| Formula | Space group | Case | Functional | Result | experiment |
|---|---|---|---|---|---|
| Y8SbTe4Se3 | R-3m | - | r2SCAN | length of lattice vector a 8.483 Å; c-axis lattice parameter 21.12 Å | - |
| beta-MgMoO4 | C2/m | substitutional zinc on the molybdenum site (site 2 of 2), 1 of 4 replaced | HSE06 | length of lattice vector a 10.06 Å; lattice parameter b 9.616 Å; c-axis lattice parameter 7.025 Å; average nearest-neighbor distance at the 4-coordinate dopant site 1.953 Å; relative change in volume per atom 0.950 % | - |
| MgTeMoO6 | - | nanosheet | r2SCAN | length of lattice vector a 5.002 Å; lattice parameter b 5.299 Å; out-of-plane distance between the outermost atoms 7.585 Å | - |
| ordered Li0.5Na0.5PbCl3 | R3 | - | HSE06 | length of lattice vector a 7.109 Å; c-axis lattice parameter 18.72 Å; volumetric mass density 3.995 g cm⁻³; average nearest-neighbor distance ⟨d_NN⟩ 2.687 Å; mean bond length at the Cl site for 4-fold coordination 2.820 Å | - |
| ScAuSnS2Se | Cmcm | Br substituting for Se, 1 in 6 | r2SCAN | length of lattice vector a 3.863 Å; lattice parameter b 14.33 Å; c-axis lattice parameter 10.21 Å; average nearest-neighbor distance at the 4-coordinate dopant site 2.882 Å; relative change in volume per atom 0.027 % | - |
| ordered YCu2Ga0.5Al1.5 | P-4m2 | - | r2SCAN | length of lattice vector a 4.102 Å; c-axis lattice parameter 10.11 Å | - |
| Ni8In2P | P4/mmm | O substituting for P, 1 in 4 | r2SCAN | length of lattice vector a 3.650 Å; c-axis lattice parameter 10.06 Å; average nearest-neighbor distance at the 8-coordinate dopant site 2.175 Å; relative change in volume per atom -0.936 % | - |
| Au2CuIn2Sn | R3m | - | PBEsol | length of lattice vector a 4.483 Å; c-axis lattice parameter 22.30 Å | - |
| Ca6Mg5Al | C2/m | substitutional manganese on the magnesium site (site 1 of 3), 1 of 10 replaced | PBEsol | length of lattice vector a 9.430 Å; lattice parameter b 16.39 Å; c-axis lattice parameter 5.456 Å; average nearest-neighbor distance at the 14-coordinate dopant site 3.526 Å; relative change in volume per atom -1.584 % | - |
| CdPbO3 | R-3 | - | r2SCAN | length of lattice vector a 5.679 Å; c-axis lattice parameter 15.03 Å | - |
| Si2CGe | Cmm2 | substitutional arsenic on the germanium site (site 2 of 2), As doping level: 25% | r2SCAN | length of lattice vector a 7.014 Å; lattice parameter b 14.06 Å; c-axis lattice parameter 4.854 Å; average nearest-neighbor distance at the 4-coordinate dopant site 2.353 Å; relative change in volume per atom -0.599 % | - |
| ScAsO3 | R3m | - | r2SCAN | length of lattice vector a 5.765 Å; c-axis lattice parameter 7.633 Å | - |
| Tl2PtBr4 | P4/mmm | - | HSE06 | length of lattice vector a 7.518 Å; c-axis lattice parameter 4.486 Å; volumetric mass density 6.048 g cm⁻³; average nearest-neighbor distance ⟨d_NN⟩ 2.738 Å; mean bond length at the Pt site for 4-fold coordination 2.440 Å | - |
| InBiTe | Pnma | - | r2SCAN | length of lattice vector a 17.53 Å; lattice parameter b 4.425 Å; c-axis lattice parameter 5.617 Å | - |
| NiZnGa | Pmmm | - | r2SCAN | length of lattice vector a 2.591 Å; lattice parameter b 4.064 Å; c-axis lattice parameter 4.207 Å | - |
| La2Ir4ZnGe3 | P-4m2 | - | r2SCAN | length of lattice vector a 4.244 Å; c-axis lattice parameter 10.34 Å | - |
| InAlTe3 | Cc | substitutional germanium on the aluminum site, 1 of 6 replaced | r2SCAN | length of lattice vector a 7.479 Å; lattice parameter b 13.20 Å; c-axis lattice parameter 7.434 Å; average nearest-neighbor distance at the 4-coordinate dopant site 2.759 Å; relative change in volume per atom 0.307 % | - |
| CsCl-type CoAl | - | substitutional zinc on the cobalt site, 1 of 16 replaced | r2SCAN | length of lattice vector a 2.836 Å; average nearest-neighbor distance at the 8-coordinate dopant site 2.510 Å; relative change in volume per atom 1.571 % | - |
| KAcSeTe | R3m | - | HSE06 | length of lattice vector a 4.693 Å; c-axis lattice parameter 23.96 Å; volumetric mass density 5.153 g cm⁻³; average nearest-neighbor distance ⟨d_NN⟩ 3.272 Å; shortest interatomic distance 3.137 Å | - |
| SrTeO4 | P2/c | - | HSE06 | length of lattice vector a 5.440 Å; lattice parameter b 6.144 Å; c-axis lattice parameter 5.250 Å; volumetric mass density 5.290 g cm⁻³; average nearest-neighbor distance ⟨d_NN⟩ 1.987 Å; ∠(a, c) of the conventional cell 92.70 degrees | - |
| M-YTaO4 | C2/c | - | PBEsol | length of lattice vector a 6.937 Å; lattice parameter b 10.90 Å; c-axis lattice parameter 5.042 Å | b = 10.931 Å (powder X-ray diffraction, on the paper's own axes) |
| Fe3Ge | Fm-3m | Re substituting for Fe (next to 4 Fe and 4 Ge), 1 in 24 | r2SCAN | length of lattice vector a 5.773 Å; average nearest-neighbor distance at the 8-coordinate dopant site 2.562 Å; relative change in volume per atom 1.082 % | - |
| HfTi2TaN4 | P3m1 | substitutional zirconium on the tantalum site (site 1 of 2), Zr doping level: 16.7% | r2SCAN | length of lattice vector a 3.007 Å; c-axis lattice parameter 21.21 Å; average nearest-neighbor distance at the 6-coordinate dopant site 2.243 Å; relative change in volume per atom 0.629 % | - |
| Nb2AlC MAX phase | P6_3/mmc | substitutional lithium on the aluminum site, 1 of 8 replaced | r2SCAN | length of lattice vector a 3.107 Å; c-axis lattice parameter 13.99 Å; average nearest-neighbor distance at the 12-coordinate dopant site 3.002 Å; relative change in volume per atom 0.465 % | - |